Computed values

compound & symmetry & system & measured & functional & V/N [Å^3/atom] \\
\hline
NbMoC$_{2}$ & P-6m2 & - & - & DFT (PBEsol) & 11 \\
K2MgGeS4 & I-42m & - & - & PBEsol+D3 & 23 \\
In$_{2}$Si & Fm-3m & - & - & r2SCAN meta-GGA & 25 \\
Sr2ZrTaO6 & Fm-3m & - & - & HSE06 hybrid DFT & 14 \\
YCo$_{3}$ & R-3m & - & volume 14.79 Å³/atom (diffraction) & MACE-MPA-0 (machine-learned potential) & 15 \\
Mg$_{4}$Zn$_{3}$O$_{7}$ & R-3m & ordering with R-3m symmetry, 29% of pairs unlike & - & BLYP & 10 \\
PdPtSe$_{4}$ & Pca2$_{1}$ & - & - & MACE-MPA-0 (machine-learned potential) & 20 \\
ScNbO$_{4}$ & Cmmm & - & - & r2SCAN meta-GGA & 12 \\
NaCrS$_{2}$ & P-3m1 & - & NaCrS2 (R-3m): volume 17.67 Å³/atom (4 K, diffraction) & DFT-LDA & 17 \\
Mg$_{3}$WPt$_{12}$ & P4/mmm & - & - & EAM (force field) & 16 \\
L21 TiNi$_{2}$Ga & - & - & volume 12.71 Å³/atom (diffraction) & r2SCAN meta-GGA & 12 \\
2H-NbSe$_{2}$ & P6$_{3}$/mmc & - & volume 21.44 Å³/atom (diffraction) & GFN1-xTB (tight binding) & 18 \\
Pt$_{8}$Sn & I4/mmm & - & - & GFN1-xTB (tight binding) & 17 \\
Sn$_{2}$PbCdSe$_{4}$ & Cmmm & - & - & r2SCAN meta-GGA & 27 \\
Rh$_{6}$ZnPt & Cmmm & - & - & DFT (PBEsol) & 14 \\
Zn$_{3}$SnCd$_{6}$S$_{2}$Te$_{8}$ & P1 & - & - & DFT (PBEsol) & 31 \\
Cd$_{5}$Zn$_{2}$STe$_{6}$ & Cm & - & - & Stillinger-Weber (force field) & 31 \\
Co2FeB2 & P4/mbm & - & - & DFT (PBEsol) & 8 \\
K$_{2}$ZrF$_{4}$Br$_{2}$ & I4/mmm & - & - & DFT-LDA & 22 \\
ScYAsSb & R3m & - & - & r2SCAN meta-GGA & 25 \\
Cr$_{2}$TaNbC$_{4}$ & R-3m & ordering with R-3m symmetry, 40% of pairs unlike & - & r2SCAN meta-GGA & 10 \\
Au3BiO6 & Cmmm & - & - & SevenNet-l3i5 (machine-learned potential) & 14 \\
Ti$_{2}$CrN$_{3}$ & I4/mmm & - & - & DFT (PBEsol) & 9 \\
Ba$_{2}$MgMoO$_{6}$ & Fm-3m & - & - & HSE06 hybrid DFT & 13 \\
LiLa$_{2}$RuO$_{6}$ & C2/m & -2.4% (001) biaxial strain & unstrained LiLa2RuO6 (P21/c): volume 12.20 Å³/atom (diffraction) & SevenNet-l3i5 (machine-learned potential) & 12 \\
BAlPSb & Pmm2 & - & - & PET-OMat-S (machine-learned potential) & 19 \\
Ba$_{2}$IrRhTa$_{2}$F$_{2}$ & P-4m2 & - & - & r2SCAN meta-GGA & 25 \\
NbWSe$_{2}$Te$_{2}$ & P3m1 & -0.5% (0001) biaxial strain & - & rev-vdW-DF2 & 24 \\
Mg$_{2}$Pd$_{2}$Ga & Immm & - & - & r2SCAN meta-GGA & 17 \\
MgLuCu$_{2}$ & Fm-3m & - & - & r2SCAN meta-GGA & 17 \\
CsK$_{2}$InBr$_{4}$ & I4/mmm & - & - & r²SCAN-L & 39 \\
BaSbO3 & C2/m & - & - & DFT (PBEsol) & 15 \\